LDA gives an antimony substitutional on sulfur (site 1 of 3) in Zn8S3Se4Te (space group Pm) (1 out of 6) (remark: doubtful) a theoretical maximum gap around the Fermi energy of 0.386 eV.
PBEsol0 gives an indium substitutional on scandium in delafossite CuScO2 (space group R-3m) (In doping level: 25%) a theoretical maximum gap around the Fermi energy of 3.918 eV and a theoretical energy gap between occupied and unoccupied states of 3.918 eV. Measurements on undoped CuScO2 (3-layer polytype, R-3m) find an optical gap of 3.88 eV (powder, UV-vis absorption spectra).
HSE predicts that neutral copper on the magnesium site in Cu2MgGeSe4 (space group I-42m) (32-atom supercell) has a theoretical maximum gap around the Fermi energy of 1.044 eV and a theoretical energy gap between occupied and unoccupied states of 0.000 eV.
evGW0@r2SCAN predicts that Zn2Cd3Mg3O8 (space group C2/m) has a theoretical maximum gap around the Fermi energy of 2.950 eV and a theoretical energy gap between occupied and unoccupied states of 2.950 eV.
DSH predicts that hexagonal LiO has a theoretical maximum gap around the Fermi energy of 7.045 eV and a theoretical energy gap between occupied and unoccupied states of 7.045 eV. When it is measured, the optical gap is 3.0 eV (powder, 295 K, UV/Vis diffuse reflectance).
HSE predicts that 2H delafossite AlAgO2 has a theoretical maximum gap around the Fermi energy of 2.865 eV and a theoretical energy gap between occupied and unoccupied states of 2.865 eV. Measurements on AlAgO2 (Pna21) find a band gap of 2.95 eV (powder).
r2SCAN+D3(BJ)-ATM gives a copper substitutional on beryllium (site 1 of 2) in SnBe2SiP4 (space group I-4) (1 out of 10) a theoretical maximum gap around the Fermi energy of 0.875 eV and a theoretical energy gap between occupied and unoccupied states of 0.000 eV.
vdW-DF2 predicts that an indium substitutional on mercury in HgSr2O2Br2 (space group C2/m) (1 out of 4) has a theoretical maximum gap around the Fermi energy of 2.274 eV and a theoretical energy gap between occupied and unoccupied states of 0.000 eV.
r²SCAN gives Al2Ga5Sb7 (space group R3m) a theoretical maximum gap around the Fermi energy of 0.590 eV and a theoretical energy gap between occupied and unoccupied states of 0.590 eV.
HSE predicts that NaO2Br (space group P21/c) has a theoretical maximum gap around the Fermi energy of 3.764 eV and a theoretical energy gap between occupied and unoccupied states of 3.764 eV.
PBE0-1/3 gives the neutral zinc vacancy (site 4 of 8) in Zn2STe (space group P3m1) (48-atom supercell) (remark: doubtful: the run may have ended in a false, metastable or unconverged electronic or spin state) a theoretical maximum gap around the Fermi energy of 1.593 eV, a theoretical energy gap between occupied and unoccupied states of 0.000 eV, a total magnetization of the cell of 0.000 μ_B and a largest on-site spin moment of 0.028 μ_B. In the lab, undoped ZnS0.5Te0.5 (alloy) shows a band gap of 2.36 eV.
HSE predicts that neutral antimony on the arsenic site (site 2 of 3) in Al6As5Sb (space group Pmm2) (72-atom supercell) has a theoretical maximum gap around the Fermi energy of 1.503 eV and a theoretical energy gap between occupied and unoccupied states of 1.503 eV.
SOGGA11 predicts that Se substituting for Te (next to 2 Hg and 2 Zn) in CdHgZn2Te4 (space group P-4m2) (6.25% Se) has a theoretical maximum gap around the Fermi energy of 1.375 eV and a theoretical energy gap between occupied and unoccupied states of 1.375 eV.
LDA predicts that an yttrium substitutional on hafnium in m-HfO2 (Y doping level: 12.5%) has a theoretical maximum gap around the Fermi energy of 4.040 eV and a theoretical energy gap between occupied and unoccupied states of 0.000 eV. Experiment gives undoped HfO2 (monoclinic, P21/c) a band gap of 6.0 eV (approximate).
HSE predicts that a copper substitutional on zinc (site 1 of 3) in Zn5MgO6 (space group P2) (1 out of 10) has a theoretical maximum gap around the Fermi energy of 2.684 eV, a theoretical energy gap between occupied and unoccupied states of 2.684 eV, a total magnetization of the cell of 1 μ_B and a largest on-site spin moment of 0.769 μ_B.
WC predicts that a bismuth substitutional on molybdenum (site 1 of 2) in beta-MoMgO4 (1 out of 4) has a theoretical maximum gap around the Fermi energy of 2.017 eV and a theoretical energy gap between occupied and unoccupied states of 0.180 eV. Experiment gives undoped MoMgO4 (C2/m) a band gap of 4.97 eV (single crystal, optical absorption edge).
vdW-DF-cx gives the neutral silver vacancy in Ag6SrF8 (space group R-3) (30-atom supercell) a theoretical maximum gap around the Fermi energy of 0.987 eV and a theoretical energy gap between occupied and unoccupied states of 0.000 eV.
LDA predicts that a chlorine substitutional on selenium (site 1 of 2) in Ge3Se2Te (space group P3m1) (1 out of 8) has a theoretical maximum gap around the Fermi energy of 0.386 eV and a theoretical energy gap between occupied and unoccupied states of 0.000 eV.
r²SCAN predicts that a chlorine substitutional on oxygen (6-fold site) in MgSr2BaSi2O8 (space group P-3m1) (1 out of 24) has a theoretical maximum gap around the Fermi energy of 2.935 eV and a theoretical energy gap between occupied and unoccupied states of 1.837 eV.
CAM-B3LYP predicts that a sulfur substitutional on oxygen (next to 1 Ga and 2 Ge) in α-Ga4GeO8 (1 out of 24) has a theoretical maximum gap around the Fermi energy of 6.828 eV and a theoretical energy gap between occupied and unoccupied states of 6.828 eV.
HSE gives In2Ga3Sb5 (space group F222) a theoretical maximum gap around the Fermi energy of 0.413 eV and a theoretical energy gap between occupied and unoccupied states of 0.413 eV. When Ga0.6In0.4Sb (alloy, F-43m) is measured, the band gap is 0.4 eV (polycrystal, 300 K, electrical and optical).
HSE gives AgCsBr2Cl (space group I4/mmm) a theoretical maximum gap around the Fermi energy of 2.561 eV and a theoretical energy gap between occupied and unoccupied states of 0.000 eV.
optB88-vdW gives the neutral lithium interstitial in AlGa5In2P8 (space group P3m1) (48-atom supercell) a theoretical maximum gap around the Fermi energy of 0.540 eV and a theoretical energy gap between occupied and unoccupied states of 0.000 eV.
AM05 gives an indium substitutional on zinc (site 1 of 2) in Zn2Hg3Mg2Te7 (space group P1) (1 out of 4) a theoretical maximum gap around the Fermi energy of 0.288 eV and a theoretical energy gap between occupied and unoccupied states of 0.000 eV.
rMGGAC gives a lead substitutional on germanium in chalcopyrite CdGeAs2 (1 out of 8) a theoretical maximum gap around the Fermi energy of 0.847 eV and a theoretical energy gap between occupied and unoccupied states of 0.847 eV. As measured, undoped CdGeAs2 (I-42d) has a band gap of 0.53 eV.
DD-RSH-CAM predicts that a neutral O vacancy (site 3 of 3) in NiSiO3 (space group C2/c) (40-atom cell) has a theoretical maximum gap around the Fermi energy of 6.175 eV, a theoretical energy gap between occupied and unoccupied states of 6.175 eV, a total magnetization of the cell of 16 μ_B and a largest on-site spin moment of 1.862 μ_B.
r²SCAN gives the neutral indium vacancy in Al3InP3As (space group R3m) (32-atom supercell) (remark: doubtful: the moment doesn't fit the electron count, so bands are partly filled on this k-mesh) a theoretical maximum gap around the Fermi energy of 1.149 eV and a theoretical energy gap between occupied and unoccupied states of 0.000 eV.
vdW-DF2 gives orthorhombic CsMnO4 (space group Pnma) a theoretical maximum gap around the Fermi energy of 2.313 eV and a theoretical energy gap between occupied and unoccupied states of 2.313 eV.
HSE gives the neutral germanium vacancy (site 2 of 8) in Ge4Si (space group Cm) (50-atom supercell) a theoretical maximum gap around the Fermi energy of 0.213 eV and a theoretical energy gap between occupied and unoccupied states of 0.000 eV. Experiment gives undoped Ge0.8Si0.2 (alloy, Fd-3m) a band gap of 0.86 eV (single crystal).
r²SCAN predicts that a cobalt substitutional on lithium in AlLiK2H6 (space group Fm-3m) (1 out of 4) has a theoretical maximum gap around the Fermi energy of 1.150 eV and a theoretical energy gap between occupied and unoccupied states of 1.150 eV.
EV93 gives a gallium substitutional on zinc in monoclinic WZnO4 (1 out of 4) a theoretical maximum gap around the Fermi energy of 3.082 eV and a theoretical energy gap between occupied and unoccupied states of 0.000 eV.
RS-DDH predicts that V2Sr3O8 (space group R-3m) has a theoretical maximum gap around the Fermi energy of 6.295 eV and a theoretical energy gap between occupied and unoccupied states of 6.295 eV. In experiments on it, the band gap is 3.45 eV (powder, 295 K, UV-visible diffuse reflectance).